Computed values

Q: What does PET-OMat-S (machine-learned potential) give for CoRu4 (R-3m, rhombohedral)?
A: The atomic volume is 13.3 Å3/atom.

Q: What does LDA give for 2H-YCuO2 (P63/mmc) (at 6 GPa) (remark: doubtful)?
A: The hole effective mass mh* harmonically averaged over directions is 1.787 m_0.

Task: estimate the PET-OMAD-S (machine-learned potential) result for GeSi4 (R3m) (+2% biaxial strain in the (10-10) plane, other dimensions held).
Answer: energy relative to the unstrained structure 10.08 meV atom⁻¹ and average in-plane stress (tensile positive) 3.754 GPa

Q: What does rev-vdW-DF2 give for GeS (P63mc)?
A: The atomic volume is 22.3 Å3/atom.
Experiment gives GeS (Pnma) a volume of 20.48 Å³/atom (diffraction).

Q: What does GFN1-xTB (tight binding) give for GeSi2N4 (Cc, monoclinic) ((001) in-plane biaxial strain of +1%)?
A: The computed VBM–CBM gap is 3.34 eV.

Task: estimate the PBE+D3 result for Ca4SbB3O10 (Cm).
Answer: atomic volume 13.0 Å3/atom

Q: What does SevenNet-0 (machine-learned potential) give for MgCdBaTeO6 (F-43m, cubic) (remark: without LO-TO splitting)?
A: The maximum zone-center phonon frequency (no LO-TO splitting) is 739 cm^-1.

Q: What does WC give for Sn2CaPbO6 (P4/mmm, tetragonal)?
A: The effective mass of electrons is 0.22 m_0.